With CHGNet 0.3.0+D3(BJ) (machine-learned potential), we obtain for LN (LiNbO3) [C2/m] (ε_biax = -0.75% in the (010) plane) a volume of 12 Å³/atom. Measurements on unstrained LiNbO3 (R3c) find a volume of 10.62 Å³/atom (293 K, diffraction).
Calculations on ordered Hf0.75Zr0.25N [Cmmm] (ε_biax = +0.75% in the (001) plane) with MACE-MPA-0 (machine-learned potential) yield a volume of 12 Å³/atom.
Calculations on Cs2GeI6 [Fm-3m] with DFT (PBEsol) yield a volume of 40 Å³/atom.
Calculations on Hf3Zr3Al6C10 [P3m1] (under 5 GPa) with PET-OMat-S (machine-learned potential) yield a volume of 12 Å³/atom.
With r2SCAN+rVV10, we obtain for GaB2N2P [Amm2] (in the unit cell of AlB2N2P) a mean distance to the nearest neighbour of 1.571 Å and a mean distance from the Ga site to its first shell of neighbours of 1.804 Å.
Calculations on RbCaScN2 [P-4m2] with r2SCAN meta-GGA yield a volume of 24 Å³/atom.
Calculations on ordered Pt2Ge0.25Si0.75 [P2/m] (ε_biax = +1% in the (001) plane) with PET-OMAD-S (machine-learned potential) yield a volume of 16 Å³/atom.
With MACE-MPA-0 (machine-learned potential), we obtain for HgF2 [Fm-3m] a volume of 15 Å³/atom. Experiment gives HgF2 (Fm-3m) a volume of 14.17 Å³/atom (diffraction).
Calculations on ordered Sn0.5Ge0.5N [P21/c] with DFT (PBEsol) yield a hole mass (harmonic mean over directions) of 0.673 m_e.
With DFT (PBEsol), we obtain for CoAlO3 [R-3] (under 6 GPa) (remark: doubtful) a hole mass (harmonic mean over directions) of 3.877 m_e.
Calculations on In3AlGa2P6 [P31m] (ε_biax = +2% in the (0001) plane) with PET-OMat-S (machine-learned potential) yield a volume of 24 Å³/atom.
Calculations on YCoS3 [Pm-3m] with DFT (PBEsol) yield an energy of formation of -0.8 eV/atom.
Calculations on CuAl2B6 [R-3m] with r2SCAN meta-GGA yield an energy of formation of 0.0 eV/atom.
Calculations on wolframite-type zinc tungsten oxide with PBE0@PBE yield a calculated smallest direct gap of 5.386 eV.
With AM05, we obtain for RuNbN2 [P4/mmm] (under 9 GPa) a density of states within about 0.2 eV of the Fermi level of 0.531 states/eV per atom and a mean Fermi velocity of 4.071 10⁵ m/s.
Calculations on Y2PTe2S [P-3m1] (at 2 GPa) with r2SCAN meta-GGA yield a volume of 24 Å³/atom.
With PET-OMat-S (machine-learned potential), we obtain for KLiNb2O6 [R3m] (ε_biax = -0.8% in the (0001) plane) a volume of 17 Å³/atom.
Calculations on W2Co3Ni3 [Pmmm] with optB86b-vdW yield a calculated band gap of 0.0 eV.
Calculations on CuCl2 [Fm-3m] with MACE-MPA-0 (machine-learned potential) (remark: doubtful: it includes the strain energy of another functional's geometry) yield an energy relative to the P4/mmm structure of 286.9 meV/atom.
With MACE-MPA-0 (machine-learned potential), we obtain for MnPtPd2Ni4 [Pmmm] a volume of 13 Å³/atom.
Calculations on W2SeO9 [P4/mmm] (under 4.5 GPa) with DFT (PBE) yield a change in volume of -2.216 %.
With PBE+D3(BJ), we obtain for diindium tritelluride (In2Te3) [I41/amd] a density of 6.926 g/cm³, a mean distance to the nearest neighbour of 3.059 Å, a lattice constant a of 6.103 Å, a lattice constant c of 15.77 Å and a shortest distance from In to another atom of 3.037 Å. When In2Te3 (fcc, F-43m) is measured, the density is 5.78 g/cm³.
Calculations on InGa3N4 [Pm] (+1% uniaxial strain along [010]) with SCAN yield a hole mass (harmonic mean over directions) of 0.371 m_e, an energy relative to the unstrained cell of 0.789 meV/atom and a uniaxial stress, positive in tension of 2.363 GPa.
Calculations on rock-salt zinc(II) oxide (under uniaxial strain of +1% in the [110] direction) with SevenNet-l3i5+D3(BJ) (machine-learned potential) yield a lowest optical phonon at the zone centre (negative if imaginary) of 203.4 cm⁻¹.
With MACE-MPA-0 (machine-learned potential), we obtain for Ti3Nb2Ru5 [P2/m] (+1.6% uniaxial strain along [100]) a volume of 15 Å³/atom.
Calculations on NbHfGa6 [C2/m] with DFT (PBEsol) yield a volume of 16 Å³/atom.
Calculations on SnPtS4 [P-3m1] with r2SCAN+rVV10 yield a calculated band gap of 1.1 eV.
Calculations on In3GaP3Sb [Pmm2] with PET-MAD-S 1.6 (machine-learned potential) yield a bulk modulus of 60 GPa.
Calculations on a sheet of ZrTiS2Se2 with DFT (PBEsol) yield a work function of 5.5 eV.
Calculations on B2 IrAl with BLYP (remark: doubtful) yield a density of states within about 0.2 eV of the Fermi level of 0.248 states/eV per atom.
With DFT (PBE), we obtain for PdNi9Al2 [P4/mmm] (ε_biax = -3% in the (001) plane) a density of states within about 0.4 eV of the Fermi level of 1.120 states/eV per atom, a spin polarisation near the Fermi level of -30.62 %, a largest spin moment on one atom of 0.396 μB, an energy relative to the unstrained cell of 15.62 meV/atom and a mean in-plane stress, positive in tension of -7.642 GPa.
Calculations on Mo4SSe7 [P3m1] with DFT-LDA (remark: doubtful: it includes the strain energy of another functional's geometry) yield an energy of formation of -0.8 eV/atom.